Simulation summary

Formula; Symmetry; Method; Remark; ω_max(Γ) [1/cm]; expt.
Ti4Fe; I4/m, tetragonal; HSE06; without LO-TO splitting; 309; -
ordered Ge0.25Si0.75; P2/m, monoclinic; r2SCAN; without LO-TO splitting; 503; Ge0.25Si0.75 (diamond-type random alloy, Fd-3m): highest zone-centre phonon = 502 cm⁻¹ (film, 300 K, Raman scattering)